According to GW (G0W0@PBE), yttrium tantalum oxide (YTaO4) in P-4m2 (at 3 gigapascals) has a theoretical band gap of 3.68 eV. In the lab, YTaO4 (P2/c) shows an optical gap of 5.1 eV (at an unstated temperature, from absorption and luminescence, on a powder).
At the GFN1-xTB (tight binding) level, InGa3N3Sb in P3m1 (+2% biaxial (0001) strain at constant perpendicular cell length) shows an energy relative to the unstrained cell of 8.775 meV/atom and a mean in-plane stress, positive in tension of 4.207 GPa.
At the GGA-PBE level, Ni in Fm-3m (+1.6% uniaxial strain along [001], other dimensions held) shows a net magnetic moment of 0.64 μB/atom. In the lab, unstrained Ni (Fm-3m) shows a saturation moment per atom of 0.604 μB (extrapolated to 0 K).
At the HSE06@PBE level, potassium bismuth hafnium oxide (KBiHf2O6) in Pmm2 (uniaxial [100] strain of +3%) shows a theoretical smallest direct gap of 4.772 eV.
At the GGA-PBEsol level, B20 AlPt in P213 shows a formation energy of -1.06 eV/atom. When it is measured, the formation enthalpy is -199.9 kJ/mol (quoted from the de Boer and Pretorius compilations).
According to revTPSS, a free-standing 2D crystal of ScSbSeTe2 (remark: doubtful) has an ionization energy of 5.76 eV.
According to PBE+D3(BJ), vanadium tungsten niobium sulfide (VW2NbS8) in Pmm2 (+1.6% biaxial (010) strain at constant perpendicular cell length) has a mean distance to the nearest neighbour of 2.406 Å, a shortest distance from S to its first shell of neighbours of 2.376 Å and a longest distance from S to its first shell of neighbours of 2.451 Å.
According to r²SCAN+rVV10, fcc Cr (remark: doubtful: the cell is unstable against strain in DFT) has an elastic constant C11 of -26.93 GPa, an elastic constant C12 of 417.2 GPa and an elastic constant C44 of -166.3 GPa.
At the r²SCAN level, yttrium indium aluminum nitride (YInAlN3) in P3m1 (-3% biaxial (0001) strain at constant perpendicular cell length) shows a mean electron effective mass of 0.47 m_e.
According to GGA-PBEsol, ordered W0.5Mo0.5B in I-4m2 has a formation energy of -0.50 eV/atom.
According to r²SCAN, In3Al3AsSb5 in Pmm2 (under biaxial strain of +1% in the (001) plane) has a longest distance from Sb to its first shell of neighbours of 2.816 Å and a strain normal to the (001) plane of -1.026 %.
At the GGA-PBE level, hafnium molybdenum phosphide (HfMoP) in P-62m shows a density of states at the Fermi level of 0.388 states/eV per atom.
According to GGA-PBEsol, iron gallium nitride (Fe2GaN3) in Imm2 (under biaxial strain of +2.4% in the (100) plane) has a volume of 10.3 Å³/atom.
According to HSE03, CuAu-type CuInS2 (uniaxial [100] strain of -1%) has a theoretical band gap of 0.97 eV. Experiment gives unstrained CuInS2 (chalcopyrite, I-42d) a band gap of 1.53 eV (300 K).
According to GGA-PBE, SrPtIn2 in Cmcm has a volume of 25.2 Å³/atom.
At the r²SCAN level, Co2S3O8 in C2/c shows a net magnetic moment of 0.00 μB/atom.
At the HSE level, Ba2MnHgS4 in P4/mmm (+1.5% shear strain between [100] and [001]) shows a largest spin moment on one atom of 4.213 μB.
At the LDA (VWN) level, TiPtS4 in P2/m shows a theoretical band gap of 0.31 eV.
According to PBEsol+D3(BJ), ordered ZnS0.5Se0.5 in P3m1 has a formation energy of -0.67 eV/atom.
At the PET-OMat-S+D3(BJ) (machine-learned potential) level, BiSbSe2 in P3m1 shows a bulk modulus of 37 GPa.
According to GGA-PBE, Bi3V3N8 in Pm (-1.2% uniaxial strain along [100]) has a longest distance from Bi to its first shell of neighbours of 2.310 Å and a mean transverse strain of 0.153 %.
According to GGA-PBEsol, WIn2B2 in Imm2 (+3.38% shear strain between [100] and [010]) has a mean distance to the nearest neighbour of 2.103 Å, a shortest distance from B to its first shell of neighbours of 1.718 Å and a longest distance from B to its first shell of neighbours of 1.718 Å.
According to GGA-PBEsol, TaNi3 in Pmmn (-3.6% uniaxial strain along [001]) has a theoretical band gap of 0.00 eV.
At the GGA-PBE level, magnesium tin nitride (MgSnN2) in P3m1 shows a volume of 14.4 Å³/atom.
At the GGA-PBEsol level, SiSe2 in P6222 shows a lowest optical phonon at the zone centre (negative if imaginary) of -28.59 cm⁻¹.
According to r²SCAN, Ge4SnC3 in P3m1 (remark: doubtful: it includes the strain energy of another functional's geometry) has a formation energy of 0.68 eV/atom.
At the PET-MAD-S 1.6 (machine-learned potential) level, yttrium scandium indium nitride (Y3Sc2InN6) in P3m1 shows a volume of 13.2 Å³/atom.
According to GGA-PBEsol, RuCo intermetallic in Cmmm has a density of states within about 0.2 eV of the Fermi level of 1.607 states/eV per atom, a mean Fermi velocity of 3.244 10⁵ m/s, a spin polarisation near the Fermi level of -20.48 %, a largest spin moment on one atom of 1.555 μB and an energy relative to the CuPt type structure of 227.1 meV/atom.
At the PET-MAD-S 1.6+D3(BJ) (machine-learned potential) level, wurtzite BN (uniaxial [0001] strain of -1%) shows a volume of 5.8 Å³/atom. As measured, unstrained BN (F-43m) has a volume of 5.91 Å³/atom (diffraction).
At the PET-OMat-S (machine-learned potential) level, In2BSb3 in Imm2 (remark: without LO-TO splitting) shows a highest zone-center phonon frequency of 511 cm-1.
At the GGA-PBEsol level, yttrium hafnium titanium oxide (Y2HfTiO7) in Cm shows a theoretical smallest direct gap of 4.327 eV.
According to DFT-LDA, niobium tin sulfide (NbSnS4) in P-6m2 has a bulk modulus of 59 GPa.